Hf3P2S3 (P-62m) / PET-MAD-S 1.6 (machine-learned potential) / mean atomic volume: 19.4 A^3/atom
ordered Mg0.5Zn0.5Al2O4 (F-43m, no. 216) / CHGNet 0.3.0 (machine-learned potential) / mean atomic volume: 9.7 A^3/atom
tetragonal GeO2 / BLYP / mean atomic volume: 10.1 A^3/atom; vs expt.: volume 9.26 Å³/atom (diffraction)
TaNb2AsO10 (Pm), at 4 GPa / PET-MAD-S 1.6 (machine-learned potential) / mean atomic volume: 13.0 A^3/atom
ordered Na0.5Li0.5TaS3 (Cmmm, no. 65) / MACE-MPA-0 (machine-learned potential) / mean atomic volume: 20.8 A^3/atom
Ti4TaC2N3 (R3m) / LDA / mean atomic volume: 9.6 A^3/atom
Zr2InS3 (P-3m1, no. 164) / PBE / mean atomic volume: 22.1 A^3/atom
cubic perovskite RbMnF3 (Pm-3m) / LDA / mean atomic volume: 14.2 A^3/atom